According to r2SCAN+rVV10, Ba3Rh2In2 in Pbcm has a V/N of 30 Å³ per atom.
According to r2SCAN meta-GGA, tetragonal PtS (temperature: 600) has a highest principal lattice thermal conductivity (LTC) at 600 K from an r2SCAN phonon BTE calculation of 33.32 W m-1 K-1, a mean κ$_{lat}$ at 600 K with no phonon–isotope scattering (r2SCAN phonon BTE) of 33.73 W m-1 K-1, a four-phonon (4ph) share of scattering among the phonons responsible for heat transport at 600 K from the Peierls–Boltzmann equation in r2SCAN of 16.8 %, a Λ$_{50}$ at 600 K (phonon BTE, r2SCAN) of 79.0 nm, a κ$_{lat}$ along the a axis at 600 K from the phonon Boltzmann equation in r2SCAN of 33.32 W m-1 K-1 and a lattice thermal conductivity along the b axis at 600 K (BTE, r2SCAN) of 33.32 W m-1 K-1.
According to r2SCAN meta-GGA, the (211) facet of CaS in F$\bar{4}$3m has a specific surface energy of 0.7 J/m².
At the r2SCAN meta-GGA level, the (100) facet of Cu$_2$PSe$_3$ in Imm2 shows an electron work function of 5.2 eV.
According to r2SCAN meta-GGA, α-PbO2-type MgF$_2$ has a V/N of 11 Å³ per atom. As measured, MgF2 (P42/mnm) has a volume of 10.73 Å³/atom (diffraction).
At the r2SCAN+rVV10 level, the (112) facet of CoZrP in Pnma (spin-paired calculation) shows an electron work function of 4.0 eV.
At the r2SCAN+rVV10 level, InPd$_7$As$_2$ in I4/mmm shows a calculated density of 10.36 g/cm3, an energy relative to the most stable decomposition products of 30 meV atom⁻¹, a cohesive energy per atom of 4.45 eV atom⁻¹ and an electronic density of states at the Fermi level N(E$_F$) of 0.38 per eV per atom.
According to r2SCAN meta-GGA, ScIn2S4 in C2/m has a V/N of 23 Å³ per atom.